Formula & Symmetry & Method & Remark & top zone-centre optical mode [cm^-1] & experimental value \\
\hline
w-BN & - & DFT-LDA & without LO-TO splitting & 1133 & BN (hexagonal, AA' stacking, P63/mmc): highest zone-centre phonon = 1367 cm⁻¹ (infrared spectroscopy) \\
Fe$_2$HfC & Fm$\bar{3}$m & MACE-MPA-0 (machine-learned potential) & without LO-TO splitting & 196 & - \\